PET-MAD-S 1.6 (machine-learned potential) run on ThLi2GeSe4 [P2/m] finished: modulus of rigidity (Hill average) = 26.15 GPa, VRH Young's modulus = 64.80 GPa, Hill-averaged Poisson ratio = 0.239, longitudinal sound velocity vl (polycrystalline) = 3.683 km/s, aggregate shear-wave velocity VS = 2.158 km/s, θD^el = 248.9 K
GGA-PBEsol run on BiCu2CsCl6 [R-3] finished: modulus of rigidity (Hill average) = 3.30 GPa, VRH Young's modulus = 9.24 GPa, c11 = 21.80 GPa, c12 = 11.03 GPa, c13 = 13.70 GPa
SevenNet-l3i5+D3(BJ) (machine-learned potential) run on LuNbS2O2 [C2] finished: modulus of rigidity (Hill average) = 36.37 GPa, VRH Young's modulus = 97.45 GPa, highest zone-center phonon frequency of the computed cell = 622.5 1/cm, Hill-averaged Poisson ratio = 0.340, longitudinal sound velocity vl (polycrystalline) = 4.936 km/s, aggregate shear-wave velocity VS = 2.432 km/s
N12 run on NaYRuH6 [F-43m] finished: modulus of rigidity (Hill average) = 48.05 GPa, VRH Young's modulus = 117.5 GPa, c11 = 134.3 GPa, c12 = 38.81 GPa, c44 = 48.24 GPa
PET-OMAD-S (machine-learned potential) run on SrBa2S3 [P-3m1] finished: modulus of rigidity (Hill average) = 25.82 GPa, VRH Young's modulus = 65.42 GPa, c11 = 78.37 GPa, c12 = 26.42 GPa, c13 = 34.80 GPa, c33 = 72.16 GPa
PET-OMAD-S (machine-learned potential) run on Be2SnPbSb4 [I-4] finished: modulus of rigidity (Hill average) = 23.56 GPa, VRH Young's modulus = 60.86 GPa, highest zone-center phonon frequency of the computed cell = 497.6 1/cm, excess enthalpy over a mechanical mixture of I-42d BeSnSb2 and I-42d BePbSb2 = 0.667 meV per atom, Hill-averaged Poisson ratio = 0.292, longitudinal sound velocity vl (polycrystalline) = 3.607 km/s
GGA-PBEsol run on GaAuYCd [F-43m] finished: modulus of rigidity (Hill average) = 25.19 GPa, VRH Young's modulus = 69.08 GPa, c11 = 108.1 GPa, c12 = 80.35 GPa, c44 = 37.48 GPa, Hill-averaged Poisson ratio = 0.371
SevenNet-l3i5 (machine-learned potential) run on LiLaTe2 [R-3m] finished: modulus of rigidity (Hill average) = 7.81 GPa, VRH Young's modulus = 21.47 GPa, c11 = 49.13 GPa, c12 = 23.71 GPa, c13 = 18.48 GPa, c33 = 40.79 GPa
r2SCAN meta-GGA run on alpha-cristobalite silica [P41212] finished: modulus of rigidity (Hill average) = 42.23 GPa, VRH Young's modulus = 63.85 GPa, c11 = 56.31 GPa, c12 = 5.44 GPa, c13 = -9.28 GPa [observed: shear modulus = 39.1 GPa (Hill average of Brillouin-scattering elastic constants), Young's modulus = 65.2 GPa (Hill average of Brillouin-scattering elastic constants), C11 = 59.4 GPa (single crystal, Brillouin scattering), C12 = 3.8 GPa (single crystal, Brillouin scattering), C13 = -4.4 GPa (Brillouin scattering)]
GGA-PBEsol run on TaSr2RbO5 [Immm] finished: modulus of rigidity (Hill average) = 53.89 GPa, VRH Young's modulus = 138.0 GPa, Hill-averaged Poisson ratio = 0.280, longitudinal sound velocity vl (polycrystalline) = 5.388 km/s, aggregate shear-wave velocity VS = 2.977 km/s
HSE06+D3(BJ) run on GaAgP2Se4S2 [C2] finished: modulus of rigidity (Hill average) = 19.96 GPa, VRH Young's modulus = 50.64 GPa, highest zone-center phonon frequency of the computed cell = 560.6 1/cm, excess enthalpy over a mechanical mixture of C2 AgGaP2S6 and C2 AgGaP2Se6 = 2.793 meV per atom, Hill-averaged Poisson ratio = 0.268
PET-MAD-S 1.6 (machine-learned potential) run on ScSeF [P63/mmc] finished: modulus of rigidity (Hill average) = 51.58 GPa, VRH Young's modulus = 133.0 GPa, c11 = 182.9 GPa, c12 = 109.1 GPa, c13 = 48.75 GPa, c33 = 177.1 GPa